Calculated properties

With MACE-MPA-0 (machine-learned potential), we obtain for MoRh2Cu (I4/mmm, tetragonal) (remark: without LO-TO splitting) a highest-frequency Γ mode without LO–TO splitting of 208 cm-1.
With optB86b-vdW, we obtain for Hf2MoIn (P4/mmm) (at 4 GPa) a density of electronic states g(E) within roughly 0.2 eV on either side of the Fermi level of 0.555 states/eV per atom and an average Fermi velocity of 4.301 10⁵ m/s.
With PET-OMat-S (machine-learned potential), we obtain for InAl2P2Sb (I-4m2, tetragonal) a Hill shear modulus of 33.03 GPa, an aggregate Young's modulus Y (VRH) of 83.90 GPa, an elastic stiffness coefficient c11 of 113.0 GPa, an elastic stiffness coefficient c12 of 23.69 GPa, an elastic stiffness coefficient c13 of 45.78 GPa and an elastic stiffness coefficient c33 of 90.58 GPa.
With MS1, we obtain for Rb2CuAuC4 (Pmmm, orthorhombic) a hole effective mass (harmonic mean over directions) of 1.128 m₀ and a mixing enthalpy with respect to P42/mmc RbCuC2 and P42/mmc RbAuC2 of 0.174 meV atom⁻¹.
Calculations on Cr2IrRh (P4/mmm, tetragonal) with PBEsol+DMFT yield a largest persistent d-electron local moment in the paramagnet of 0.610 μ_B, a largest instantaneous d-shell magnetic moment of 2.173 μ_B and a m*/m_band of 1.526.
With GGA-PBEsol, we obtain for In4P3As (Amm2, orthorhombic) a minimum optical phonon frequency ω_min at the Γ point (imaginary modes negative) of 44.72 cm-1, an average κ_L at 300 K of 33.55 W m⁻¹ K⁻¹ and an average lattice thermal conductivity of the isotopically pure crystal at 300 K of 33.68 W m⁻¹ K⁻¹.
With HSE12s, we obtain for W4NiGaC2 (P-6m2) a V/N of 12.7 Å^3/atom.
Calculations on Ba2F2ClBr (P4mm, tetragonal) with GGA-PBEsol yield a V/N of 23.8 Å^3/atom.
Calculations on SiO2 (Ibam, orthorhombic) with vdW-DF3-opt2 yield a V/N of 12.8 Å^3/atom. As measured, SiO2 (P3221) has a volume of 12.58 Å³/atom (298 K, diffraction).
Calculations on LiCuGa2Se4 (I-42m, tetragonal) with HSE yield a unit-cell edge length a of 5.545 Å, a lattice constant c of 11.72 Å, a crystallographic density D_x of 4.846 g/cc, an average nearest-neighbor distance of 2.441 Å and a mean separation ⟨d⟩ between selenium and its 4 closest neighbors of 2.448 Å.
Calculations on In2Al2N3As (Pm, monoclinic) with LDA yield a density of electronic states g(E) within roughly 0.4 eV on either side of the Fermi level of 0.145 states/eV per atom.
Calculations on Pb3MgSnTe5 (R3m, rhombohedral) with r²SCAN yield a hole effective mass (harmonic mean over directions) of 0.131 m₀, a Hill shear modulus of 24.31 GPa, an aggregate Young's modulus Y (VRH) of 61.58 GPa, an elastic stiffness coefficient c11 of 72.35 GPa and an elastic stiffness coefficient c12 of 26.41 GPa.